Ir6MoSi6 [P6/mmm] was studied in GGA-PBEsol, where its density of states within about 0.4 eV of the Fermi energy equals 0.494 states/eV per atom, its spin polarisation in the vicinity of the Fermi level equals 7.86 % and its highest spin moment of any atom equals 0.811 μ_B.
YCu4Al8 [I4/mmm] was studied in GGA-PBE, where its density of states within about 0.4 eV of the Fermi energy equals 0.261 states/eV per atom.
Within GGA-PBEsol, L10 CoPt (collinear AFM, moments changing sign from one (110) plane to the next) is found to have a density of states within about 0.4 eV of the Fermi energy of 2.085 states/eV per atom, a highest spin moment of any atom of 0.265 μ_B and an energy relative to the ferromagnetically initialized state of 260.5 meV per Co atom. Experiment gives CoPt (P4/mmm) an ordered moment of 1.7 μB (for Co, on a powder).
Pd5Al3 [Pbam] (biaxially strained by +3% in the (010) plane) was studied in DFT-LDA, where its density of states within about 0.4 eV of the Fermi energy equals 0.355 states/eV per atom.
ordered Hf0.125Ti0.875N [P2/m] was studied in DFT-LDA, where its density of states within about 0.4 eV of the Fermi energy equals 0.385 states/eV per atom.
Ba10InAl10Bi [Pmm2] (biaxially strained by +1.6% in the (001) plane) was studied in GGA-PBEsol, where its density of states within about 0.4 eV of the Fermi energy equals 0.535 states/eV per atom, its E_strain equals 3.584 meV/atom and its average in-plane stress (tensile positive) equals 1.096 GPa.
Within GGA-PBEsol, Ru3IrO8 [Cmmm] (-1% biaxial strain in the (010) plane) is found to have a density of states within about 0.4 eV of the Fermi energy of 0.551 states/eV per atom.
Within TPSS, Mg14AgSb [P-6m2] (under uniaxial strain of +1% in the [0001] direction) is found to have a density of states within about 0.4 eV of the Fermi energy of 0.382 states/eV per atom.
Within GGA-PBEsol, Co4NiSi10 [Immm] (+5.4% shear strain between [100] and [001]) is found to have a density of states within about 0.4 eV of the Fermi energy of 0.280 states/eV per atom, an E_strain of 5.836 meV/atom and a shear stress of 2.817 GPa.
Within rev-vdW-DF2, WMo2ReSe8 [Pmm2] (in the unit cell of WMo2ReS8) is found to have a density of states within about 0.4 eV of the Fermi energy of 0.224 states/eV per atom.
FeNi3S8 [R-3] was studied in r²SCAN, where its density of states within about 0.4 eV of the Fermi energy equals 0.662 states/eV per atom.
Within GGA-PBEsol, ordered Ba0.5Sr0.5Fe2Se3 [Amm2] (NM calculation) is found to have a density of states within about 0.4 eV of the Fermi energy of 0.734 states/eV per atom and a relative energy vs. the run started from ferromagnetic order of -35.75 meV per Fe atom.
CaZrC4 [P-1] (P-1 ordered phase, 50% dissimilar pairs) was studied in DFT-LDA, where its density of states within about 0.4 eV of the Fermi energy equals 0.231 states/eV per atom.
Within GGA-PBE, Ti2RuIrO8 [Cmm2] is found to have a density of states within about 0.4 eV of the Fermi energy of 0.435 states/eV per atom, a spin polarisation in the vicinity of the Fermi level of -1.79 % and a highest spin moment of any atom of 0.655 μ_B.
Within GGA-PBE, LiFe6SnGe3 [R3m] is found to have a density of states within about 0.4 eV of the Fermi energy of 0.758 states/eV per atom, a spin polarisation in the vicinity of the Fermi level of -34.40 % and a highest spin moment of any atom of 2.138 μ_B.
Within PBEsol+U, Cu2TiO4 [Fd-3m] (10 GPa) is found to have a density of states within about 0.4 eV of the Fermi energy of 0.548 states/eV per atom, a spin polarisation in the vicinity of the Fermi level of -99.25 % and a highest spin moment of any atom of 0.608 μ_B.